- La$_{2}$W$_{2}$O$_{9}$ (space group P-1), Na-for-La substitution (NaLa) (site 1 of 2), 1/4 substitution: SCAN+rVV10 (remark: doubtful: the run may have ended in a false, metastable or unconverged electronic or spin state) largest spin moment on one atom 0.001 μB
- ZrAuZn$_{2}$ (space group Fm-3m), (110) surface plane, 9.0 Å thick: HSE06 work function 4.20 eV
- Y$_{2}$SiSe (space group R-3m), (10-10) surface plane, 3.5 Å thick: r²SCAN density of states within about 0.2 eV of the Fermi level 0.535 states/eV per atom
- Fe$_{3}$Pt$_{2}$Ni (space group C2/m), (100) surface plane, 12.8 Å thick: r²SCAN density of states within about 0.2 eV of the Fermi level 0.650 states/eV per atom, spin polarisation near the Fermi level -55.09 %, largest spin moment on one atom 3.269 μB
- SrMnSb2 (space group P4/nmm): LDA (remark: not the ground state) density of states within about 0.2 eV of the Fermi level 0.724 states/eV per atom, spin polarisation near the Fermi level -9.57 %, largest spin moment on one atom 3.211 μB; vs experiment: SrMnSb2 (orthorhombic Pnma): ordered moment = 4 μB (single crystal, for Mn, 80 K, single-crystal neutron diffraction)
- La$_{2}$C$_{2}$O (space group C2/c), (010) surface plane, 6.4 Å thick: LDA density of states within about 0.2 eV of the Fermi level 0.496 states/eV per atom
- γ-CuI (space group F-43m), (110) surface, 12.6 Å film: rVV10 (remark: doubtful: it includes the strain energy of another functional's geometry) surface energy 0.28 J/m2
- ruthenium monoboride (space group P-6m2), Pb-for-Ru substitution (PbRu), 1/18 substitution: LDA density of states within about 0.4 eV of the Fermi level 0.338 states/eV per atom
- Hf$_{7}$ZrC$_{4}$S$_{2}$O$_{2}$ (space group Pm): SevenNet-l3i5 (machine-learned potential) bulk modulus 187 GPa
- RuAsSe (space group P2$_{1}$/c), (001) surface plane, 11.3 Å thick: r²SCAN (remark: doubtful) work function 4.93 eV
- Ga2NP (space group Pmc21): r²SCAN volume 15.4 Å³/atom
- tetragonal silicon(IV) sulfide: MACE-MPA-0 (machine-learned potential) volume 23.2 Å³/atom; vs experiment: volume = 21.34 Å³/atom (diffraction)